Q: What does r²SCAN give for NbW2Al in Immm?
A: The Debye temperature from elastic wave velocities is 272.6 K.

Task: estimate the SevenNet-0 (machine-learned potential) result for a neutral Y vacancy (next to 4 Se and 2 Si) in Y2SiSe in P4/mmm (32-atom cell, from the pure elements).
Answer: ΔEf 3.6 eV

Q: What does PET-MAD-S 1.6 (machine-learned potential) give for Ti6CuAl2 in P-62m?
A: The G_Hill is 58.98 GPa, the E_VRH is 150.8 GPa, the elastic constant C11 is 196.6 GPa, the elastic constant C12 is 82.06 GPa, the elastic constant C13 is 74.70 GPa and the elastic constant C33 is 166.7 GPa.

Task: estimate the vdW-DF-cx result for NbCs2FrO4 in I-42m.
Answer: effective mass of electrons 0.44 m_e

Task: estimate the HSEsol result for Hg3MgTe4 (11-20) in R3m (9.2 Å thick).
Answer: ionization energy 5.6 eV

Q: What does LDA give for BaGeAs in P-6m2?
A: The formation enthalpy is -0.7 eV per atom.

Task: estimate the r2SCAN+rVV10 result for Ag_i^0 in RuAgKCl6 in P312 (supercell size: 27 atoms, reference: pure elements).
Answer: ΔEf -0.8 eV

Q: What does BLYP give for Ir3Co3Cr2 in Fmmm (remark: doubtful)?
A: The mean density of states in a window of roughly ±0.4 eV centred on EF is 1.127 states/eV per atom and the largest atomic spin magnetic moment is 1.927 μB.

Q: What does r2SCAN+SOC give for Zn2AgSc (110) in F-43m (6.8 Å thick) (remark: doubtful: it includes the strain energy of another functional's geometry)?
A: The surface formation energy is 1.2 J m-2.

Task: estimate the HSE06 result for Pb_Sn in wurtzstannite CZTS (1/4 substitution).
Answer: theoretical maximum gap around the Fermi energy 0.695 eV and theoretical occupied-unoccupied gap 0.608 eV

Task: estimate the PBEsol result for a (110) film of Cr3Pd2 (about 8 Å thick).
Answer: work function 4.9 eV

Q: What does PBEsol give for Ga5AlTi9 in Cm?
A: The formation enthalpy is -0.4 eV per atom.

Task: estimate the HSE06 result for CrNb3 in Fm-3m.
Answer: theoretical bandgap 0.0 eV

Q: What does WC give for Zn3AuCa in I4mm?
A: The mean density of states in a window of roughly ±0.2 eV centred on EF is 0.453 states/eV per atom.

Task: estimate the vdW-DF2 result for SnCdPb3S5 (11-20) in R3m (6.1 Å thick).
Answer: ionization energy 4.9 eV

Task: estimate the r2SCAN+SOC result for Sb_Sn (4-fold site) in BiSn3Ag4Ba2 in P-4m2 (1/12 substitution).
Answer: substitutional energy -0.2 eV

Task: estimate the GAM result for the (100) surface of MgCu2SiSe4 in I-42m (14.2 Å film).
Answer: E_vac − E_CBM 4.6 eV

Q: What does vdW-DF give for Al4CuNi2Pt (110) in P4mm (10.3 Å thick)?
A: The mean density of states in a window of roughly ±0.2 eV centred on EF is 0.373 states/eV per atom.

Q: What does OFR2 give for Ba2ZnSi3 in Fmmm?
A: The mean density of states in a window of roughly ±0.4 eV centred on EF is 0.414 states/eV per atom.

Q: What does r²SCAN give for V_Zn^0 (site 1 of 2) in Zn3Rb2S4 in Ibam (simulation box of 36 atoms)?
A: The average outward displacement of the defect's nearest neighbors is -0.060 angstrom and the maximum host-atom displacement is 0.227 angstrom.

Task: estimate the LDA result for Cu2Bi2Sr2S4TeSe in Amm2 (remark: doubtful: it includes the strain energy of another functional's geometry).
Answer: ΔE_mix vs. Cmcm SrBiCuS2Se and Cmcm SrBiCuS2Te 5.491 meV/atom

Q: What does BEEF-vdW give for CuPd6As in C2/m?
A: The mean density of states in a window of roughly ±0.4 eV centred on EF is 0.727 states/eV per atom.

Task: estimate the PBEsol result for the (100) surface of RhCo2 in P4/nmm (3.9 Å film).
Answer: surface formation energy 2.8 J m-2

Q: What does r²SCAN give for SnCu2Sc2 (110) in Cmmm (11.9 Å thick)?
A: The surface formation energy is 1.6 J m-2.

Task: estimate the LDA result for the (100) surface of Rb2CdFCl3 in Immm (11.1 Å film) (remark: doubtful: it includes the strain energy of another functional's geometry).
Answer: surface formation energy 0.4 J m-2

In experiments on InSe (R3m), the work function is 4.5 eV ((001) face, XPS secondary-electron cutoff).
Q: What does r²SCAN give for NaCl-type indium monoselenide (001) (8.7 Å thick)?
A: The work function is 4.3 eV.

Q: What does DD-RSH-CAM give for Ga4Mn3YO12 in Im-3 (remark: not the ground state)?
A: The total magnetic moment per atom is 0.6 μB/atom.

Q: What does PBEsol+SOC give for CoPd2K2S4 (110) in Fmmm (5.3 Å thick)?
A: The mean density of states in a window of roughly ±0.2 eV centred on EF is 0.629 states/eV per atom, the largest atomic spin magnetic moment is 1.447 μB and the magnitude of the largest atomic orbital magnetic moment is 0.051 μB.

Q: What does r²SCAN give for Co2Mn (001) in Cmcm (5.8 Å thick)?
A: The total magnetic moment per atom is 2.4 μB/atom.

Q: What does HSE06 give for In5Hf2 in P4/mbm?
A: The theoretical bandgap is 0.0 eV.

Task: estimate the HSE06 result for Mg_Ag (next to 12 Ag) in Ag3Pt in P-6m2 (8.33% Mg substitution).
Answer: mean density of states in a window of roughly ±0.4 eV centred on EF 0.337 states/eV per atom

Q: What does PBEsol give for the (100) surface of silver copper sulfide (AgCuS) in Pnma (15.9 Å thick)?
A: The surface formation energy is 0.7 J m-2.